Calculations on BaMgRh (P4/nmm) with r²SCAN yield an unscreened free-carrier plasma energy ħω_p of 3.60 eV, a minimum unscreened ħω_p over polarizations of 2.35 eV, a lowest plasmon energy of 7.48 eV, a plasmonic figure of merit −ε′/ε″ at 633 nm of 0.17, a total solar absorptance of an opaque surface of 45 % and a T_vis of a 10 nm film of 28 %.

Calculations on monoclinic SrYb4Si5O17 (No. 11) with r²SCAN yield a ⟨q_Bader⟩(Sr) of 1.70 e, a ⟨q_Bader⟩(Yb) of 2.23 e, a ⟨q_Bader⟩(Si) of 3.32 e and a ⟨q_Bader⟩(O) of -1.60 e.

Calculations on monoclinic Sr2InGa3 (No. 8) with r²SCAN yield a lightness (L*) of 82, an a* of -4, a yellowness (b*) of -2 and a metric chroma C*ab of 5.

With r²SCAN, we obtain for post-perovskite CaSnO3 a bulk modulus B of 149 GPa. When CaSnO3 (Pnma) is measured, the bulk modulus is 162.6 GPa (single crystal, single-crystal X-ray diffraction under pressure).

With r²SCAN, we obtain for tetragonal SrRhZn3 (No. 129) a width of the energy range where the principal components of Re ε differ in sign of 0.00 eV and a ⟨ε2^inter⟩ (800–2500 nm) of 17.

Calculations on monoclinic BaAlSbSe4 (No. 11) with r2SCAN+rVV10 yield a n(Se 4p) per atom summed over filled states of 4.8 and a Se 4p-band center vs. VBM (occupied states) of -2.00 eV.

Calculations on orthorhombic Rb2PbO3 (No. 36) with r²SCAN yield an electron effective mass along the c axis of 0.38 m_e, a me*[100] of 0.59 m_e and a b-axis electron effective mass of 0.63 m_e.

With r²SCAN, we obtain for orthorhombic MoCrMn (No. 74) an average on-site plus induced spin moment μs per Cr of 0.73 μB and an average on-site plus induced spin moment μs per Mn of 2.29 μB.

Calculations on Ba4Bi3O10 (I4/mmm) with r²SCAN yield an elastic constant C11 of 204 GPa, an elastic constant C12 of 54.8 GPa, an elastic constant C13 of 64.7 GPa, an elastic constant C33 of 201 GPa, an elastic constant C44 of 46.5 GPa and an elastic constant C66 of 47.2 GPa.

With r2SCAN+rVV10, we obtain for orthorhombic TlAuUS3 (No. 63) a n(Tl 6s) per atom summed over filled states of 1.9, a Tl 6s-band center vs. VBM (occupied states) of -4.79 eV, a n(Tl 6p) per atom summed over filled states of 1.0, a n(Au 5d) per atom summed over filled states of 9.5, an Au 5d-band center vs. VBM (occupied states) of -4.24 eV and a n(U 6d) per atom summed over filled states of 2.3.

With r2SCAN+rVV10, we obtain for monoclinic Ga2Te3 (No. 9) a Pugh ratio (K/G) of 1.56, a longitudinal sound velocity of 3.21 km/s, a transverse wave speed cT of 1.89 km/s, an average sound velocity of 2.09 km/s, a Debye characteristic temperature of 198 K and a minimum lattice thermal conductivity κ_min of 0.39 W/m-K. In experiments on Ga2Te3 (zinc-blende, F-43m), the Debye temperature is 245 K (polycrystal, from elastic constants, sound velocities).

With r²SCAN, we obtain for tetragonal NbRu3 (No. 139) a reflectivity at 450 nm of 65 %, a reflectivity at 550 nm of 68 %, a reflectivity at 633 nm of 69 % and a reflectivity at 650 nm of 70 %.

With r²SCAN, we obtain for Gd2MgPtO6 (P21/c) a net magnetic moment μ of 0.00 μB per atom.

With r²SCAN, we obtain for trigonal Ba4LaTiNb3O15 (No. 156) a magnitude of the Ti quadrupole coupling constant of 11.0 MHz and a frequency of the uppermost Ti NQR line of 2.35 MHz.

With r²SCAN, we obtain for orthorhombic Ti3Al (No. 59) a bulk modulus B of 105 GPa. Experimentally, Ti3Al (P63/mmc) has a bulk modulus of 113 GPa.

Calculations on triclinic PbBiF5 (No. 1) with r2SCAN shifted to the HSE06 gap + spin-orbit coupling yield a refractive index at 589 nm for light polarized at 54° to a of 1.89, a refractive index for 589 nm light polarised at an angle of 20° to the b-axis of 1.90 and a principal index of refraction at λ = 589 nm with vibration direction 5° from c of 1.93.

With r²SCAN, we obtain for CaAg2Au4Sn (R-3m) a Bader volume averaged over Ca sites of 12.2 Å³, a Bader volume averaged over Ag sites of 17.9 Å³, a Bader volume averaged over Au sites of 22.8 Å³ and a Bader volume averaged over Sn sites of 17.9 Å³.

With r2SCAN+rVV10, we obtain for triclinic C12H12Cu3N8 (No. 2) a Pugh ratio (K/G) of 1.70, a longitudinal sound velocity of 4.27 km/s, a transverse wave speed cT of 2.46 km/s, an average sound velocity of 2.73 km/s, a Debye characteristic temperature of 381 K and a minimum lattice thermal conductivity κ_min of 1.1 W/m-K.

Calculations on hexagonal CsGdO2 (No. 194) with r²SCAN yield a spacing between the uppermost valence band and the next one of like spin of 0.00 eV.

Calculations on PbFCl-type BaIF with r2SCAN shifted to the HSE06 gap + spin-orbit coupling yield a refractive index perpendicular to the c axis at 589 nm of 1.95 and a real part of the refractive index for E ∥ c at 589 nm of 1.93.

Calculations on Zr2Pd8Si (Immm) with r²SCAN yield a reflectivity at 450 nm of 51 %, a reflectivity at 550 nm of 52 %, a reflectivity at 633 nm of 49 % and a reflectivity at 650 nm of 49 %.

With r²SCAN, we obtain for tetragonal Y3Ru2Pt (No. 123) a n(Y 4d) per atom summed over filled states of 2.0, an occupied Y 4d band center relative to the Fermi level of -2.09 eV, a n(Ru 4d) per atom summed over filled states of 7.5, an occupied Ru 4d band center relative to the Fermi level of -1.49 eV, a n(Pt 5d) per atom summed over filled states of 9.0 and an occupied Pt 5d band center relative to the Fermi level of -3.32 eV.

Calculations on rhombohedral Tl3Sc3TiSe8 (No. 166) with r2SCAN+rVV10 yield a shortest Ti–Se bond length of 2.61 Å, a shortest Sc–Se bond length of 2.69 Å and a shortest Tl–Se bond length of 3.23 Å.

With r²SCAN, we obtain for tetragonal Ta4ZnB (No. 124) a n(Ta 5d) per atom summed over filled states of 4.1, an occupied Ta 5d band center relative to the Fermi level of -2.19 eV, a n(Zn 3d) per atom summed over filled states of 9.9, an occupied Zn 3d band center relative to the Fermi level of -7.31 eV, a n(B 2p) per atom summed over filled states of 2.6 and an occupied B 2p band center relative to the Fermi level of -3.53 eV.